Within LDA+SOC, Y2CdAg (Fm-3m) is found to have a mean density of states in a window of roughly ±0.4 eV centred on EF of 1.000 states/eV per atom.
CdHgS2 (R3m) was studied in Stillinger-Weber (force field), where its average volume per atom equals 25.0 Å³/atom.
L12 Pt3Ga (Pm-3m) was studied in r²SCAN, where its average volume per atom equals 15.0 Å³/atom. Experiment gives Pt3Ga (P4/mbm) a volume of 14.76 Å³/atom (diffraction).
Within r2SCAN-L, Cs2Tl2NiPdSe4 (Pmm2) (1/1 SL) (remark: doubtful) is found to have a hole effective mass (harmonic mean over directions) of 1.074 mₑ.
AlGaSSe2 (Pmm2) (2 + 2 superlattice) was studied in PET-OMat-S (machine-learned potential), where its bulk modulus equals 27 GPa.
WNiRh (Amm2) (1 + 1 superlattice) was studied in MS-PBEl, where its mean density of states in a window of roughly ±0.4 eV centred on EF equals 0.685 states/eV per atom.
Ti3InN (Pm-3m) was studied in PBEsol, where its ΔEf equals -1.00 eV per atom.
Within HSE06, Pd2AgHg (P4/mmm) is found to have a theoretical bandgap energy of 0.00 eV.
CaMg2Sb2 (I4/mmm) was studied in r²SCAN, where its median of the optical transition energies equals 3.150 eV.
Y2FeAu (P4/mmm) was studied in LDA, where its theoretical bandgap energy equals 0.00 eV.
Within PET-OMat-S (machine-learned potential), MoWCr2Ni2 (Imm2) (1/1 SL) is found to have a ΔEf of 0.05 eV per atom.
Within HSE06+D3(BJ), Pt2TeSeS2 (P3m1) (1/1 SL) is found to have a theoretical bandgap energy of 0.00 eV.
In2SbAs (P4/nmm) (2/2 SL) was studied in r²SCAN, where its average volume per atom equals 25.7 Å³/atom.
Within rVV10, a free-standing 2D crystal of silicon disulfide (two monolayers stacked with a 180° twist, sulfur above deeper-lying sulfur) is found to have an IP of 6.61 eV.
IrNi4 (I4/m) was studied in SevenNet-l3i5 (machine-learned potential), where its Hill shear modulus equals 94.21 GPa, its E_VRH equals 254.4 GPa, its second-order elastic constant C11 equals 382.7 GPa, its second-order elastic constant C12 equals 224.1 GPa, its second-order elastic constant C13 equals 243.1 GPa and its second-order elastic constant C33 equals 361.8 GPa.
FePtNi (P-6m2) was studied in PBEsol, where its ΔEf equals -0.10 eV per atom.
Within PBEsol, FeNiPd3Au (Pmma) (2/2 SL) is found to have an average distance from Ni to its 12 nearest neighbors of 2.681 Å.
Within Stillinger-Weber (force field), Cd2Hg2SeTe3 (P3m1) (2/2 SL) is found to have a Hill shear modulus of 18.63 GPa, an E_VRH of 49.09 GPa, a second-order elastic constant C11 of 71.21 GPa, a second-order elastic constant C12 of 33.04 GPa, a second-order elastic constant C13 of 30.19 GPa and a second-order elastic constant C33 of 75.02 GPa.
Within r²SCAN, WMoRuRh (P4/mmm) (4/4 SL) is found to have a volumetric mass density of 13.70 g/cm^3, a mean nearest-neighbour distance of 2.742 Å, a cell length a of 2.750 Å, a c-axis lattice parameter of 31.02 Å, an average distance from Rh to its 12 nearest neighbors of 2.751 Å and an average distance from Ru to its 12 nearest neighbors of 2.744 Å.
Mg4ZnHgAs4 (P3m1) (1/1 SL) was studied in HSE06, where its average volume per atom equals 20.9 Å³/atom.
Within DD-r2SCANH, Cs2CaMgSb2 (P-4m2) is found to have a theoretical bandgap energy of 2.14 eV.
Al2SbAs (P-6m2) (1/1 SL) was studied in r2SCAN+D3(BJ), where its mean density of states in a window of roughly ±0.4 eV centred on EF equals 0.315 states/eV per atom.
Ta6AgAu (P4/mmm) (1 + 1 superlattice) was studied in BEEF-vdW, where its bulk modulus equals 174 GPa.
Within PBEsol, GdIr3C (Pm-3m) is found to have a ΔEf of -0.19 eV per atom.